[r²SCAN+U] triplite Mn₂(PO₄)F: V/N = 12.0 Å3/atom; vs expt.: volume 11.92 Å³/atom (diffraction)